GGA-PBEsol predicts that TeSe in P212121 has a shortest interatomic distance d_min of 2.553 angstrom.
GGA-PBEsol predicts that MoPt2 in C2/m has a mean atomic volume of 15 Å^3/atom. Experiment gives MoPt2 (Immm) a volume of 14.77 Å³/atom (diffraction).
LAK gives the neutral Vac_Ge defect in ZnGeN2 in R3m (28 atoms per supercell, pure elements as reference) (remark: doubtful: it includes the strain energy of another functional's geometry) a formation enthalpy of 4.2 eV.
HSE gives the (0001) surface of NbNi3 in R-3m (6.4 Å film) an electron work function of 4.9 eV.
GGA-PBEsol predicts that CoAu2CuSn4 in P3m1 has a lowest q = 0 optical phonon frequency ν_opt (minus sign if imaginary) of 53.97 cm-1.
HSE gives the Br_Se defect in SrLaAsSe in R3m (1 of 7 replaced) a calculated largest energy gap near the Fermi level of 1.419 eV and a calculated energy gap between occupied and unoccupied states of 0.000 eV.
HSE gives the neutral H_i defect in Al4Hf2ZrC6 in R-3m (simulation box of 52 atoms) a DOS within ~0.4 eV of EF of 0.062 states/eV per atom.
r2SCAN+rVV10 gives the Fe_Sn defect in Ti2Sn in P63/mmc (1 of 12 replaced) a substitution energy of 1.5 eV.